First-principles data

[PBEsol] trigonal ScGe2SbSe5 in P3m1: directionally averaged hole effective mass (harmonic mean) = 0.914 mₑ
[rev-vdW-DF2] Nb2VRe in P2/m, -1% uniaxial strain along [010]: density of states within about 0.2 eV of the Fermi energy = 0.740 states/eV per atom, mean Fermi velocity ⟨vF⟩ = 5.207 10⁵ m/s
[AM05] theta-TaN in P-6m2: formation energy = -1.47 eV per atom; vs observed: TaN (phase not stated): formation enthalpy = -252.4 kJ/mol, or -1.308 eV/atom (298 K)
[PBEsol] PbZnS2 in P3m1, on the lattice of HgZnS2: computed energy band gap = 0.18 eV
[PBEsol] ScIn2GaO6 in R3 (remark: doubtful): directionally averaged hole effective mass (harmonic mean) = 1.647 mₑ
[r²SCAN] double perovskite Ba2CoMoO6 (remark: doubtful: the cell's symmetry or starting geometry may have kept it from a lower structure): density of states within about 0.2 eV of the Fermi energy = 0.467 states/eV per atom
[HSE06] hexagonal CsHgBr3 in P63mc: computed energy band gap = 2.56 eV; vs observed: CsHgBr3 (trigonal noncentrosymmetric, P32): band gap = 3.0 eV (powder, UV-vis diffuse reflectance)
[SevenNet-l3i5 (machine-learned potential)] monoclinic LiAu7O4 in C2/m: formation energy = -0.24 eV per atom
[PET-OMAD-S (machine-learned potential)] orthorhombic TiSi in Cmmm, ε_biax = +2.4% in the (100) plane, all other strains zero: lowest zone-center optical phonon frequency (negative if imaginary) = 150.2 cm⁻¹
[r²SCAN] Si5Ge3 in P-43m (remark: without LO-TO splitting): highest Γ-point phonon frequency = 474 cm⁻¹
[LDA] monoclinic Ag3In3Sn2 in Pm: formation energy = 0.03 eV per atom
[PBEsol] orthorhombic Fe3C in Pnma, (100)-plane biaxial strain: +0.75%: a-axis length = 4.923 Å, length of lattice vector b = 6.711 Å, cell parameter along the c axis = 4.425 Å, ρ = 8.158 g/cc, average nearest-neighbor distance ⟨dNN⟩ = 1.951 Å, shortest bond length from Fe to its first coordination sphere = 1.940 Å; vs observed: Fe3C (Pnma): a = 5.084, b = 6.747, c = 4.514 Å (180 K, diffraction, on the paper's own axes); unstrained Fe3C (Pnma): density = 7.69 g/cm³ (X-ray)
[WC] rhombohedral ordered Ta0.5Nb0.5Si in R-3m, under an applied pressure of 4 GPa: density of states within about 0.2 eV of the Fermi energy = 0.630 states/eV per atom, mean Fermi velocity ⟨vF⟩ = 5.050 10⁵ m/s
[optB88-vdW] orthorhombic ordered Ge0.25Si0.75O2 in Immm, under an applied pressure of 6 GPa: computed direct band gap = 4.242 eV
[PET-MAD-S 1.6 (machine-learned potential)] orthorhombic ordered PtSn0.5Si0.5 in Pmc21: formation energy = -0.54 eV per atom
[PBE] trigonal ordered GaP0.5As0.5 in P3m1: average volume per atom = 22.6 Å³/atom
[EAM (force field)] tetragonal Cu15Al4 in P4/mmm, (001)-plane biaxial strain: -3%: elastic strain energy = 9.911 meV atom⁻¹, mean biaxial stress (tension positive) = -4.732 GPa
[PBE] orthorhombic HfSi in Cmmm, lattice fixed to that of TiSi (remark: without LO-TO splitting): highest Γ-point phonon frequency = 390 cm⁻¹
[PBE+D3(BJ)] trigonal ordered ZrS1.5Te0.5 in P3m1, lattice fixed to that of Sn2S3Te: average nearest-neighbor distance ⟨dNN⟩ = 2.618 Å, average distance from the Zr site to its 6 nearest neighbors = 2.651 Å
[SevenNet-0 (machine-learned potential)] Sr2SnPbO6 in P4mm: bulk elastic modulus = 105 GPa
[HSE06] trigonal MgCdHgSe3 in P3m1: computed direct band gap = 1.183 eV
[r²SCAN] cubic Hf3VN4 in Pm-3m, lattice fixed to that of Hf3TiN4 (remark: doubtful): highest spin magnetic moment among all atomic sites = 2.212 μB, ν_VRH = 0.231, polycrystalline longitudinal elastic wave velocity vl = 6.603 km/s, polycrystalline shear wave velocity = 3.906 km/s, θD^el = 577.8 K
[PBE] cubic KScTi2O6 in Fm-3m: average volume per atom = 11.6 Å³/atom
[Tersoff (force field)] R8 Ge: average volume per atom = 20.9 Å³/atom; vs observed: Ge (Fd-3m): volume = 22.64 Å³/atom (298 K, diffraction)